DFT results

## ZrMn$_{6}$Ge$_{6}$ [P6/mmm, No. 191], parallel magnetic moments
r2SCAN meta-GGA results
average DOS within approximately ±0.4 eV of the Fermi level: 0.350 states/eV per atom
largest atomic spin magnetic moment: 2.414 μ_B
observed: ZrMn6Ge6 (P6/mmm): ordered moment = 2.06 μB (for Mn, 300 K, neutron powder diffraction)

## CaLaPt2Ni6B2 [P6/mmm], +1% biaxial strain in the (0001) plane
WC results
average DOS within approximately ±0.4 eV of the Fermi level: 0.475 states/eV per atom
strain energy per atom: 2.395 meV per atom
average in-plane stress (tensile positive): 3.038 GPa

## PdPtBi$_{2}$O$_{8}$ [P2/m, No. 10], +1% biaxial (100) strain at constant perpendicular cell length
DFT (PBEsol) results
average DOS within approximately ±0.4 eV of the Fermi level: 0.432 states/eV per atom
strain energy per atom: 2.471 meV per atom
average in-plane stress (tensile positive): 3.448 GPa

## PbSi$_{5}$Ge$_{6}$ [P3m1, No. 156], P = 1.5 GPa
MS2 results
average DOS within approximately ±0.4 eV of the Fermi level: 0.141 states/eV per atom

## Pt10CoNi [P2/m]
mBEEF results
remark: not the ground state
average DOS within approximately ±0.4 eV of the Fermi level: 0.913 states/eV per atom
degree of spin polarisation around E$_{F}$: -12.64 %
largest atomic spin magnetic moment: 2.305 μ_B

## CoPt$_{3}$Al$_{12}$ [P4/mmm, No. 123], -0.75% (001) biaxial strain
DFT (PBEsol) results
average DOS within approximately ±0.4 eV of the Fermi level: 0.403 states/eV per atom
strain energy per atom: 1.537 meV per atom
average in-plane stress (tensile positive): -2.232 GPa

## Sn$_{3}$Ge$_{2}$C$_{7}$ [P3m1, No. 156]
DFT-LDA results
average DOS within approximately ±0.4 eV of the Fermi level: 0.070 states/eV per atom

## W$_{2}$CoIr [Pmma, No. 51]
DFT-LDA results
average DOS within approximately ±0.4 eV of the Fermi level: 0.809 states/eV per atom

## SbTl$_{3}$ [Pm$\bar{3}$m, No. 221]
r2SCAN-L results
average DOS within approximately ±0.4 eV of the Fermi level: 0.473 states/eV per atom

## Ni8CuAu3 [P-6m2], at 3 GPa
GAM results
average DOS within approximately ±0.4 eV of the Fermi level: 1.494 states/eV per atom
degree of spin polarisation around E$_{F}$: -71.75 %
largest atomic spin magnetic moment: 0.612 μ_B

## MgCdSc$_{3}$Ag [I4/mmm, No. 139], +2% (110) biaxial strain
TM results
average DOS within approximately ±0.4 eV of the Fermi level: 0.993 states/eV per atom

## Ni$_{4}$Cu$_{5}$Sn$_{3}$ [P3m1, No. 156], +1% (11$\bar{2}$0) biaxial strain
r2SCAN meta-GGA results
average DOS within approximately ±0.4 eV of the Fermi level: 0.455 states/eV per atom
strain energy per atom: 1.877 meV per atom
average in-plane stress (tensile positive): 2.238 GPa